Simulation summary

According to r2SCANh, Cu5InSi2Se8 [P1] has a volume per atom of 21.7 Å3/atom.

According to HSE06 hybrid DFT, Na₃MoO₅H [Pnma, No. 62] has a volume per atom of 14.1 Å3/atom.

At the r2SCAN+rVV10 level, WMg₃N₄ [P-43m, No. 215] shows a volume per atom of 12.8 Å3/atom.

According to r2SCAN meta-GGA, Ba6La2Al4O15 [Cmc21] has a volume per atom of 15.5 Å3/atom.

At the r2SCAN meta-GGA level, CaNaOF [P4/mmm, No. 123] shows a volume per atom of 13.4 Å3/atom.

According to r2SCAN meta-GGA, Al₂Rh₃ [I4/mmm, No. 139] has a volume per atom of 13.4 Å3/atom.

At the HSEsol level, Mg₁₃GeTe₇Se₇ [R3, No. 146] shows a volume per atom of 29.5 Å3/atom.

According to r2SCAN meta-GGA, AlCuLi [P-3m1, No. 164] has a volume per atom of 13.0 Å3/atom.

At the r2SCAN meta-GGA level, ZnCN₂ [P4₂/mmc, No. 131] shows a volume per atom of 12.9 Å3/atom. In the lab, ZnCN2 (I-42d) shows a volume of 13.16 Å³/atom (293 K, diffraction).

At the r2SCAN meta-GGA level, Pt₉Ni₁₀H₂ [R-3m, No. 166] shows a volume per atom of 12.1 Å3/atom.

At the GGA-PBEsol level, AuHf [P4/nmm, No. 129] shows a volume per atom of 18.8 Å3/atom.

At the r2SCAN meta-GGA level, Na2ZrO3 [C2/c] shows a volume per atom of 12.4 Å3/atom.

According to r2SCAN+rVV10, NbBa₂Si₂ [Ibam, No. 72] has a volume per atom of 32.1 Å3/atom.

At the r2SCAN meta-GGA level, Ni₂₁B₂₀ [C2/m, No. 12] shows a volume per atom of 8.2 Å3/atom.

According to r2SCAN meta-GGA, Al₂Y₂C₃ [R-3m, No. 166] has a volume per atom of 14.0 Å3/atom.

According to HSE06 hybrid DFT, Ti₄Cu₃LaO₁₂ [Immm, No. 71] has a volume per atom of 10.4 Å3/atom.